Calculated properties

CaIr2GaGe (P4/nmm) was studied in DFT-r2SCAN, where its mean interband ε2 from 800 to 2500 nm equals 36.

monoclinic KBeAmF6 (#11) was studied in DFT-r2SCAN, where its volume equals 14.1 Å³/atom.

Within r²SCAN shifted to the HSE06 gap, AgBi2F8 (C2/m) is found to have a computed onset above band gap of 0.08 eV, an onset of direct absorption at 10 per μm of 2.26 eV, a direct absorption at 589 nm of 0.00 per μm and an efficiency of an ideal solar cell 0.5 μm thick by direct absorption of 17.0 %.

Ti2Sn (Pnma) was studied in DFT-r2SCAN, where its energy of formation equals -0.38 eV/atom.

rhombohedral iridium (Ir) (#166) was studied in DFT-r2SCAN, where its unscreened plasma energy of free electrons equals 8.54 eV, its least unscreened plasma energy over polarisations equals 7.60 eV, its plasmonic quality −ε1/ε2 at 633 nm equals 0.50, its sunlight absorbed by an opaque piece equals 23 %, its daylight through a 10 nm film equals 10 % and its width of hyperbolic range equals 0.00 eV.

GeTe2 (Fdd2) was studied in r²SCAN+rVV10, where its elastic constant (C44) equals 6.4 GPa, its elastic constant (C55) equals 12.8 GPa and its elastic constant (C66) equals 8.2 GPa.

Within DFT-r2SCAN, tetragonal CaPt2ZnAl (#119) is found to have a colour CIELAB (L*) of 81, a colour CIELAB (a*) of 2, a colour CIELAB (b*) of 8 and a colour CIELAB (C*) of 8.

Within DFT-r2SCAN, Pd2Au3Bi2 (P-1) is found to have a shear modulus of 17.7 GPa, a Young's modulus of 49.9 GPa, a Poisson ratio of 0.41, a density of 14.2 g/cm³, a hydrostatic bulk modulus of 88.7 GPa and a universal anisotropy index of 2.4.

Sr2CoRhO6 (C2/m) was studied in DFT-r2SCAN, where its mean spins with what they induce (Co) equals 5.98 μB.

Within DFT-r2SCAN, MgCdO2 (R-3m) is found to have an electron mass (in the ab plane) of 0.27 m_e and an electron mass (along c) of 0.24 m_e.

Within DFT-r2SCAN, tetragonal ScNi15Al4 (#123) is found to have an energy of formation of -0.41 eV/atom.

La5IrGe2N (Cmc21) was studied in DFT-r2SCAN, where its electrons per atom (filled shells, Ge 4s) equals 1.4, its band centre from the Fermi level (filled shells, Ge 4s) equals -8.02 eV, its electrons per atom (filled shells, Ge 4p) equals 3.0, its band centre from the Fermi level (filled shells, Ge 4p) equals -1.74 eV, its electrons per atom (filled shells, N 2p) equals 3.9 and its band centre from the Fermi level (filled shells, N 2p) equals -2.99 eV.

Within DFT-r2SCAN, cubic YScNiPt (#216) is found to have an electrons per atom (filled shells, Pt 5d) of 9.0 and a band centre from the Fermi level (filled shells, Pt 5d) of -3.91 eV.

rhombohedral Mg2HfZn9 (#166) was studied in DFT-r2SCAN, where its plasma frequency equals 3.96 eV, its rms Fermi velocity equals 5.14 ×10⁵ m/s, its resistivity times mean free path equals 17.5 ×10⁻¹⁶ Ω m², its lowest plasma frequency equals 3.46 eV, its highest plasma frequency equals 4.19 eV and its resistivity times mean free path along best axis equals 15.5 ×10⁻¹⁶ Ω m².

When LaGaBi2 (P6/mmm) is measured, the volume is 29.10 Å³/atom (295 K, diffraction). hexagonal LaGaBi2 (#191) was studied in r²SCAN+rVV10, where its volume equals 29.2 Å³/atom.

Fe3Pt12Cu (P4/mmm) was studied in DFT-r2SCAN, where its energy of formation equals -0.26 eV/atom.

Within r²SCAN+rVV10, monoclinic SrCuSbTe3 (#11) is found to have a field gradient Vzz (Sr) of 1.91 ×10²¹ V/m², a field gradient's asymmetry (Sr) of 0.76, a quadrupole coupling size (Sr) of 14.1 MHz, a highest NQR line (Sr) of 2.23 MHz, a field gradient Vzz (Cu) of 2.51 ×10²¹ V/m² and a field gradient's asymmetry (Cu) of 0.21.

Within r²SCAN+rVV10, monoclinic C14H20O3S (#5) is found to have an electrons per atom (filled shells, C 2p) of 3.0, a band centre from the valence band top (filled shells, C 2p) of -4.28 eV, an electrons per atom (filled shells, H 1s) of 0.7, a band centre from the valence band top (filled shells, H 1s) of -5.25 eV, an electrons per atom (filled shells, O 2p) of 4.7 and a band centre from the valence band top (filled shells, O 2p) of -3.20 eV.

Within r²SCAN+U, monoclinic SrGd2Co2O7 (#4) is found to have a shear modulus of 61.4 GPa, a Young's modulus of 163 GPa, a Poisson ratio of 0.32, a density of 7.21 g/cm³, a hydrostatic bulk modulus of 154 GPa and a universal anisotropy index of 0.37.

hexagonal SrTiGe3 (#194) was studied in DFT-r2SCAN, where its site moments (Ti) equals 0.07 μB.

orthorhombic Na2LiF3 (#71) was studied in r²SCAN shifted to the HSE06 gap, where its refractive index at long wavelengths equals 1.34, its electronic permittivity equals 1.80, its refractive index at 589 nm equals 1.35, its birefringence at long wavelengths equals 0.002, its birefringence at 589 nm equals 0.002 and its Abbe number equals 110.

CoNi2 (I41/amd) was studied in DFT-r2SCAN, where its plasma frequency equals 6.41 eV, its rms Fermi velocity equals 4.68 ×10⁵ m/s, its resistivity times mean free path equals 7.96 ×10⁻¹⁶ Ω m², its lowest plasma frequency equals 6.36 eV, its highest plasma frequency equals 6.44 eV and its resistivity times mean free path along best axis equals 7.37 ×10⁻¹⁶ Ω m².

rhombohedral Y8Sn3AsTe4 (#166) was studied in r²SCAN+rVV10, where its states at the Fermi level equals 0.20 per eV per atom.

tetragonal YCo2BP (#107) was studied in DFT-r2SCAN, where its resistivity times mean free path along worst axis equals 19.8 ×10⁻¹⁶ Ω m².